Formula; Symmetry; System; Theory; Remark; Result; lab value
tetragonal Sr2SnO3F2; P4/nmm; -; GGA-PBEsol; -; E_form -2.82 eV/atom; -
Ca2Sn3O8; C2/m; +2% uniaxial strain along [010], other dimensions held; GGA-PBEsol; without LO-TO splitting; highest phonon wavenumber at q = 0 (without LO–TO splitting) 597 cm^-1; -
rhombohedral SrSiF6; R-3; -; r²SCAN; -; "wavenumber of the lowest-lying optical phonon at the Brillouin zone centre (negative if imaginary) -30.76 cm^-1; direction-averaged optical dielectric constant 1.740; zero-frequency electronic refractive index (directional average) 1.319; signed birefringence (n_ε − n_ω) 0.000"; -
tetragonal NaK2Br3; I4/mmm; -; GGA-PBEsol; -; static k value 9.9; -
tetragonal K4OI2; I4/mmm; -; PET-OMAD-S (machine-learned potential); -; mean atomic volume 33.9 A^3/atom; -
tetragonal HfVNi2Ge4; P4mm; lattice parameters set to HfTiNi2Ge4 values; r2SCAN+rVV10; -; "degree of spin polarisation around E_F -24.24 %; maximum site-projected spin moment 1.229 Bohr magnetons"; -
trigonal Zr2S2SeTe; P3m1; +1.5% (0001) biaxial strain; rVV10; without LO-TO splitting; highest phonon wavenumber at q = 0 (without LO–TO splitting) 292 cm^-1; -
monoclinic Cu2Te2S; C2/m; -3% (001) biaxial strain; r²SCAN; -; "distance from S to its farthest first-shell neighbor 2.558 Å; out-of-plane strain ε_⊥ for the (001) orientation 4.157 %"; -
CsCl-type CoSi; Pm-3m; +2.25% shear strain between [001] and [110]; HSE; -; magnetic moment per atom 0.47 Bohr magnetons per atom; -
orthorhombic Se; Cmcm; -; PET-OMat-S+D3(BJ) (machine-learned potential); -; mean atomic volume 27.6 A^3/atom; Se (P21/c): volume 30.28 Å³/atom (diffraction)
In2Ga2AsP2Sb; P2; -; HSE; -; E_form -0.30 eV/atom; -
hexagonal TaNi6Ga; P-6m2; -; r²SCAN; -; E_form -0.26 eV/atom; -
rhombohedral Na3MnH6; R-3; -; r²SCAN; -; electron band mass 2.22 m₀; -
rhombohedral RbAg2RhF6; R-3; -0.8% (11-20) biaxial strain; HSE; -; calculated band gap 3.62 eV; -
tetragonal LaPtIn3; I4mm; -; BEEF-vdW; -; "C33 76.93 GPa; C44 22.88 GPa; ν (Hill average) 0.361; isotropic aggregate V_P 3.182 km/s; aggregate shear-wave velocity V_S 1.484 km/s; Debye temperature (elastic) 168.0 K"; -
cubic Mn3Si; Pm-3n; -; r²SCAN; doubtful; mean atomic volume 11.3 A^3/atom; Mn3Si (Fm-3m): volume 11.71 Å³/atom (diffraction)
rhombohedral CdRuF6; R-3; -; SevenNet-l3i5 (machine-learned potential); -; "C44 16.85 GPa; ν (Hill average) 0.241; isotropic aggregate V_P 2.748 km/s; aggregate shear-wave velocity V_S 1.606 km/s; Debye temperature (elastic) 211.9 K"; -
trigonal Pt2Zn2Sn; P-3m1; -; r2SCAN+SOC; -; mean atomic volume 17.7 A^3/atom; -
hexagonal Sc3CoAl3Si2; P-62m; -; GGA-PBEsol; -; E_form -0.77 eV/atom; -
Cs2AuPbF6; Fm-3m; -; TM; -; mean atomic volume 19.8 A^3/atom; -
trigonal W3MoSe2Te6; P3m1; -; r2SCAN+rVV10; -; E_form -0.25 eV/atom; -
monoclinic Cs2PuBrCl5; Cm; -; PBEsol+U; doubtful: it includes the strain energy of another functional's geometry; energy relative to the composition-weighted average of Cs2PuCl6 and Cs2PuBr6 in their P-3m1 forms 2.157 meV per atom; -
monoclinic Ba4Tl3InSb4; Cm; -; GGA-PBEsol; -; "harmonic average of the effective mass of holes over crystal directions 0.397 m₀; arithmetic mean of the Voigt and Reuss shear moduli 17.08 GPa; VRH-averaged elastic modulus E 43.37 GPa; ω_max(Γ) of the simulation cell 127.6 cm^-1; energy relative to the composition-weighted average of BaTlSb and BaInSb in their P63mc forms 1.353 meV per atom; ν (Hill average) 0.269"; -
tetragonal PdCuZn2; P4/mmm; -; WC; -; calculated band gap 0.00 eV; -
tetragonal TaV3P2; I4mm; -; r²SCAN; without LO-TO splitting; highest phonon wavenumber at q = 0 (without LO–TO splitting) 437 cm^-1; -
tetragonal TaNbMo6; P4/mmm; -1% (100) biaxial strain; r²SCAN; without LO-TO splitting; highest phonon wavenumber at q = 0 (without LO–TO splitting) 267 cm^-1; -
tetragonal Ag2Pt3Zn; P4/mmm; -; DFT-LDA; -; electronic DOS in a window of about ±0.2 eV centered on the Fermi energy 0.431 states/eV per atom; -
rhombohedral Sc2SrSnO6; R3; lattice parameters set to Sc2CaSnO6 values; r²SCAN; -; "average nearest-neighbor distance 2.069 Å; mean Sr-site bond distance (CN = 6) 2.523 Å"; -
Zn2Hf2S5O; P1; -; r²SCAN; -; mean atomic volume 19.4 A^3/atom; -
Ni2SnIn; P4/mmm; -; HSE; -; wavenumber of the lowest-lying optical phonon at the Brillouin zone centre (negative if imaginary) 59.17 cm^-1; -
monoclinic AgBrCl; P21/m; uniaxial [010] strain of +1%; rev-vdW-DF2; -; electronic DOS in a window of about ±0.2 eV centered on the Fermi energy 0.717 states/eV per atom; -
orthorhombic Sc2Mn2Ni3Rh; Fmmm; -; r²SCAN; -; E_form -0.48 eV/atom; -